First-principles data

Task: estimate the MACE-MPA-0 (machine-learned potential) result for YPd in Cmcm (+2.4% uniaxial strain along [010], other dimensions held) (remark: without LO-TO splitting).
Answer: top zone-centre optical mode 131 cm-1

Q: What does DFT (PBEsol) give for ZnCd4S2Se3 in R3m (remark: without LO-TO splitting)?
A: The top zone-centre optical mode is 291 cm-1.

Q: What does rVV10 give for SnPS3 in #148 (remark: without LO-TO splitting)?
A: The top zone-centre optical mode is 517 cm-1.

Q: What does PET-OMAD-S (machine-learned potential) give for ullmannite-type IrSbSe (remark: without LO-TO splitting)?
A: The top zone-centre optical mode is 233 cm-1.

Q: What does r2SCAN meta-GGA give for TaW3 in Immm (-2% biaxial strain in the (001) plane) (remark: without LO-TO splitting)?
A: The top zone-centre optical mode is 232 cm-1.

Q: What does MACE-MPA-0+D3(BJ) (machine-learned potential) give for rhombohedral WS2 ([11-20], [0001] shear strain component = +4.5%) (remark: without LO-TO splitting)?
A: The top zone-centre optical mode is 428 cm-1.
Experiment gives WS2 (P63/mmc) a highest zone-centre phonon of 438 cm⁻¹ (at 300 K, by infrared reflectance, on a pressed pellet).

Q: What does PET-OMat-S (machine-learned potential) give for In3Al2P4Sb in R3m (remark: without LO-TO splitting)?
A: The top zone-centre optical mode is 418 cm-1.

Task: estimate the DFT (PBEsol) result for CaCu4As2 in R-3m (+4.5% shear strain between [0001] and [1-100]) (remark: without LO-TO splitting).
Answer: top zone-centre optical mode 234 cm-1